DFT results

Ca₂Rh₃Sb (R3̄m)
functional: DFT-PBEsol
ρ0λ within the basal plane: 21.50 10⁻¹⁶ Ω m²
ρλ along the c-axis: 15.44 10⁻¹⁶ Ω m²
Hill-averaged Poisson ratio: 0.314
longitudinal wave speed cL in a polycrystal: 5.016 km s⁻¹
transverse sound velocity vt of the polycrystalline aggregate: 2.614 km s⁻¹
elastic Debye temperature θD: 328.5 K

NaLuPo₂ (R3̄m)
functional: DFT-r2SCAN
enthalpy of formation: -1.22 eV/atom

La₅Ag (P4/mmm)
functional: DFT-PBEsol
C33: 43.29 GPa
C44: 27.63 GPa
Hill-averaged Poisson ratio: 0.247
longitudinal wave speed cL in a polycrystal: 2.826 km s⁻¹
transverse sound velocity vt of the polycrystalline aggregate: 1.639 km s⁻¹
elastic Debye temperature θD: 172.3 K

MnCo₇ (Fm3̄m)
functional: TM
volume per atom: 10.9 Å³/atom

Ta2HfSiC4 (P3m1)
functional: DFT-r2SCAN
min. optical phonon freq. at Γ (imag. as negative): 48.45 cm⁻¹

SrTiCl₆ (R3̄m)
functional: WC
remark: doubtful: it relaxed to a cell whose proportions differ from the given one's by over 8%
enthalpy of formation: -1.91 eV/atom

CdV₄GaC₂ (P6̄m2)
functional: PET-OMAD-S (machine-learned potential)
incompressibility: 154 GPa

YRuPdSi₂ (I4̄m2)
functional: DFT-r2SCAN
DOS near EF (about ±0.2 eV): 0.430 states/eV per atom
Drude plasma energy ħω_p averaged over directions: 4.154 eV
unscreened plasma energy in the basal plane: 3.607 eV
Drude plasma frequency for light polarized along c: 5.073 eV
(ρλ)_avg over directions: 15.80 10⁻¹⁶ Ω m²
ρ0λ within the basal plane: 18.84 10⁻¹⁶ Ω m²

BeS (P4₂/mnm), uniaxially strained by +1% along [001]
functional: DFT (LDA)
elastic strain energy: 0.746 meV atom⁻¹
σ_uniaxial (tensile > 0): 1.672 GPa

Pb₂TeSe₄S₂ (C2)
functional: mBEEF
remark: doubtful: it includes the strain energy of another functional's geometry
enthalpy of formation: -0.01 eV/atom

Fe₅Ru (C2/m)
functional: MACE-MPA-0 (machine-learned potential)
min. optical phonon freq. at Γ (imag. as negative): 131.3 cm⁻¹

TlAuI₂ (C2/m)
functional: DFT (LDA)
calculated smallest direct gap: 1.993 eV

As₂S₂Te (R3m)
functional: DFT-HSE06
calculated bandgap: 1.23 eV

MoSe2 (P42/mnm)
functional: DFT (LDA)
remark: without LO-TO splitting
highest Γ-point phonon frequency: 290 cm⁻¹
observed: MoSe2 (2H, P63/mmc): highest zone-centre phonon 353 cm⁻¹ (few layers, film, 2 layers, 300 K, confocal Raman)

AuCu₅Sn₂ (I4/mmm)
functional: DFT-PBEsol
volume per atom: 14.7 Å³/atom

MoPt (Pmma), uniaxial ε_[001] = +1%, ε⊥ = 0
functional: DFT-r2SCAN
remark: without LO-TO splitting
highest Γ-point phonon frequency: 215 cm⁻¹

SiS₂ (P6₃22)
functional: DFT-HSE06
volume per atom: 28.0 Å³/atom
observed: SiS2 (I-42d): volume 21.34 Å³/atom (diffraction)

Ba₂SrS₃ (P3̄m1)
functional: DFT (LDA)
hole eff. mass (directional harmonic avg.): 0.514 m_e
Voigt–Reuss–Hill shear modulus: 29.78 GPa
Young's modulus (Voigt–Reuss–Hill average): 75.25 GPa
C11: 89.47 GPa
C12: 29.03 GPa

Ni₂AuSn (I4/mmm)
functional: SCAN
remark: doubtful: it includes the strain energy of another functional's geometry
enthalpy of formation: -0.07 eV/atom

Ca₂AuMg (P4/mmm)
functional: DFT-r2SCAN
ρ0λ within the basal plane: 11.88 10⁻¹⁶ Ω m²
ρλ along the c-axis: 12.13 10⁻¹⁶ Ω m²

CaC₂N₂Se₂ (C2/c)
functional: optPBE-vdW
calculated smallest direct gap: 3.012 eV

Y₂In₂Se₅S (Cm)
functional: r²SCAN+D3(BJ)
mean nearest-neighbour distance of Se: 2.647 Å
mean nearest-neighbour distance of S: 2.532 Å

CdHgSTe (R3m), ε_biax = -1.2% in the (101̄0) plane
functional: DFT-r2SCAN
min. optical phonon freq. at Γ (imag. as negative): 12.74 cm⁻¹

Hf₃TaRh₄ (Cm)
functional: DFT-PBEsol
longitudinal wave speed cL in a polycrystal: 4.240 km s⁻¹
transverse sound velocity vt of the polycrystalline aggregate: 1.738 km s⁻¹
elastic Debye temperature θD: 228.4 K

LaPtSb (P3m1)
functional: DFT-PBEsol
C13: 58.15 GPa
C33: 100.1 GPa
C44: 40.11 GPa
Drude plasma energy ħω_p averaged over directions: 2.896 eV
unscreened plasma energy in the basal plane: 2.935 eV
Drude plasma frequency for light polarized along c: 2.816 eV

TiZrSnC (P6₃mc)
functional: DFT-PBEsol
enthalpy of formation: -0.83 eV/atom

CsK₂Br₃ (Immm), at 6 gigapascals
functional: DFT-PBEsol
remark: without LO-TO splitting
highest Γ-point phonon frequency: 186 cm⁻¹

Sc2RuPt (P4/mmm)
functional: AM05
min. optical phonon freq. at Γ (imag. as negative): 127.1 cm⁻¹

cubic RbMgCl₃
functional: DFT-PBEsol
static εr: 9.4

ZnHgSSe (Cc)
functional: Stillinger-Weber (force field)
Voigt–Reuss–Hill shear modulus: 27.22 GPa
Young's modulus (Voigt–Reuss–Hill average): 72.31 GPa
maximum zone-centre phonon frequency ω_max of the modelled cell: 431.7 cm⁻¹
energy of mixing ΔE_mix (reference states: Hg₂SSe and Zn₂SSe, both in space group I4̄2d): 9.626 meV atom⁻¹
Hill-averaged Poisson ratio: 0.328
longitudinal wave speed cL in a polycrystal: 4.032 km s⁻¹

Pd₂NiRu₅ (I4/mmm)
functional: PET-OMat-S (machine-learned potential)
min. optical phonon freq. at Γ (imag. as negative): 97.81 cm⁻¹

Ta₂W₅ (R3̄m)
functional: EAM (force field)
min. optical phonon freq. at Γ (imag. as negative): 117.4 cm⁻¹